DFT results

According to GW (G₀W₀@PBE), 1T-SnSe2 [P-3m1, #164] has a theoretical minimum direct band gap of 1.351 eV. When it is measured, the smallest direct gap is 1.62 eV (optical measurement).

According to HSE06@PBE, ordered Sn0.5Ge0.5O2 [Cmmm, #65] ([100], [001] shear strain component = +0.75%) has a theoretical minimum direct band gap of 2.775 eV.

According to HSE06@PBE, ordered Ba1.5Sr0.5ZrO4 [Amm2, #38] (uniaxial strain ε = +3% along [001]) has a theoretical minimum direct band gap of 5.167 eV.

At the HSE06@PBE level, NaBiSSe [I4_1md, #109] (-1.5% (110) biaxial strain, out-of-plane dimension fixed) shows a theoretical minimum direct band gap of 1.125 eV.

According to PBE+D3(BJ), ordered WS1.5Se0.5 [P-3m1, #164] (under biaxial strain of -1.2% in the (0001) plane) has a theoretical minimum direct band gap of 1.863 eV.

According to GW (G₀W₀@PBE), Ga2AlSb3 [P3m1, #156] has a theoretical minimum direct band gap of 0.848 eV.

According to LDA, tetragonal zircon BiVO4 [I4_1/amd, #141] (pressure: 9 GPa) has a theoretical minimum direct band gap of 2.085 eV.

At the HSE06 level, Al3B5N8 [Pmm2] (at 1 GPa) shows a theoretical minimum direct band gap of 4.173 eV.